Computed values

1. vanadium niobium nitride (V3NbN4) (space group P4/mmm): PET-OMat-S (machine-learned potential) volume 9.5 Å³ per atom
2. HfSeTe (space group R3m): PBE+D3(BJ) volume 26.8 Å³ per atom
3. TiAgCuRu (space group P4mm): DFT-r2SCAN volume 14.6 Å³ per atom
4. palladium gold indium antimonide (PdAuInSb) (space group P3m1): DFT-r2SCAN volume 21.4 Å³ per atom
5. AlBGa2N4 (space group P-42m), +0.75% biaxial strain in the (001) plane: PET-OMat-S+D3(BJ) (machine-learned potential) volume 9.7 Å³ per atom
6. rock-salt BaSe (space group Fm-3m), +1% biaxial strain in the (001) plane: PET-MAD-S 1.6 (machine-learned potential) volume 37.2 Å³ per atom [experiment: unstrained BaSe (Fm-3m): volume = 35.94 Å³/atom (diffraction)]
7. rocksalt SY (space group Fm-3m): DFT-PBE volume 21.1 Å³ per atom [experiment: volume = 20.65 Å³/atom (diffraction)]
8. ordered GaP0.75As0.25 (space group P-4m2): DFT-PBE volume 21.9 Å³ per atom
9. CsCl-type AuMg, -2.4% uniaxial strain along [001]: DFT-PBEsol volume 17.3 Å³ per atom [experiment: unstrained AuMg (Pm-3m): volume = 17.48 Å³/atom (diffraction)]
10. barium cadmium antimonide (BaCd2Sb2) (space group P-3m1): DFT (LDA) volume 30.3 Å³ per atom
11. VAlNAs (space group P3m1): DFT-PBEsol volume 15.6 Å³ per atom
12. antifluorite Li2Te (space group Fm-3m): DFT-PBEsol volume 22.3 Å³ per atom [experiment: volume = 22.93 Å³/atom (diffraction)]
13. magnesium mercury zinc telluride (MgHgZnTe3) (space group P3m1): PET-OMAD-S (machine-learned potential) volume 31.9 Å³ per atom
14. L12-ordered AgAu3: EAM (force field) volume 16.8 Å³ per atom
15. fluorite-type F2Sr: DFT-PBE volume 16.5 Å³ per atom [experiment: volume = 16.26 Å³/atom (diffraction)]
16. tantalum silicide (Ta2Si) (space group I4/mcm): SevenNet-l3i5 (machine-learned potential) volume 16.3 Å³ per atom
17. ScAg2Al (space group Fm-3m): PET-OMAD-S (machine-learned potential) volume 17.2 Å³ per atom [experiment: volume = 17.68 Å³/atom (diffraction)]
18. tantalum tungsten ruthenium carbide (TaWRuC) (space group P-6m2): DFT-PBEsol volume 13.1 Å³ per atom
19. RhIn3 (space group Pm-3m): DFT-PBEsol volume 19.4 Å³ per atom
20. L12 AlCu3: EAM (force field) volume 12.0 Å³ per atom
21. CHfNZr (space group P4/mmm): DFT-r2SCAN volume 12.3 Å³ per atom
22. BN (space group F-43m), -4.5% biaxial strain in the (001) plane: SevenNet-0+D3(BJ) (machine-learned potential) volume 5.5 Å³ per atom [experiment: unstrained BN (F-43m): volume = 5.91 Å³/atom (diffraction)]
23. NNaO2 (space group Imm2), -0.5% biaxial strain in the (010) plane: DFT-PBEsol volume 13.2 Å³ per atom [experiment: unstrained NNaO2 (Imm2): volume = 13.83 Å³/atom (diffraction)]
24. barium cadmium phosphide (BaCd2P2) (space group P-3m1): DFT (LDA) volume 24.0 Å³ per atom